First-principles data

[r2SCAN] Ga3P2As (P3m1, #156): a = 3.905 Å, c = 9.568 Å
[r2SCAN+rVV10] ordered GeS0.5Se0.25Te0.25 (Pm, #6), Ga replacing Ge (next to 2 S and 1 Se), 12.5% Ga: a = 4.410 Å, unit-cell parameter b = 3.827 Å, c = 10.98 Å, mean distance between the dopant and its 3 nearest neighbours = 2.582 Å, relative variation of the volume per atom = -2.210 %
[PBEsol] Al2ScGaO6 (R3, #146), Ge replacing Sc, 1 in 4: a = 4.978 Å, c = 13.25 Å, mean distance between the dopant and its 6 nearest neighbours = 2.109 Å, relative variation of the volume per atom = 0.006 %
[PBE] SnSi5Ge6 (P31m, #157): a = 6.947 Å, c = 6.612 Å
[PBEsol] InN, slab cut parallel to the (10-10) plane, about 12 Å thick: a = 3.539 Å, unit-cell parameter b = 5.716 Å, average nearest-neighbor distance = 2.110 Å, vertical height h between the lowest and highest atoms = 10.25 Å
[PBE+D3(BJ)] MoSeTe (R3m, #160): a = 3.388 Å, c = 19.59 Å, D_calc = 7.739 g cm⁻³, average nearest-neighbor distance = 2.593 Å, average layer spacing d_avg = 6.530 Å
[r2SCAN] BaSrTi2O6 (Amm2), F substituting for O (site 2 of 4), 8.33% F: a = 3.951 Å, unit-cell parameter b = 8.018 Å, c = 7.916 Å, mean distance between the dopant and its 2 nearest neighbours = 2.123 Å, relative variation of the volume per atom = 0.715 %
[PBE] ordered YSc0.5In0.5N2 (I-4m2, #119), Ti replacing In, 1 in 4: a = 4.785 Å, c = 9.342 Å, mean distance between the dopant and its 6 nearest neighbours = 2.227 Å, relative variation of the volume per atom = -1.639 %
[r2SCAN] TaNbAsP (Imm2): a = 3.365 Å, unit-cell parameter b = 3.415 Å, c = 11.58 Å
[PBE] Sn2AuNi (P-3m1, #164): a = 4.171 Å, c = 5.369 Å, D_calc = 10.12 g cm⁻³, average nearest-neighbor distance = 2.667 Å, closest atom–atom distance = 2.661 Å; vs experiment: a = 4.124, c = 5.292 Å (single crystal, X-ray diffraction)
[r2SCAN] tetragonal ZnF2: a = 4.707 Å, c = 3.137 Å; vs experiment: a = 4.72, c = 3.14 Å (rutile)
[PBEsol] MgGeN2 (R-3m): a = 2.965 Å, c = 14.93 Å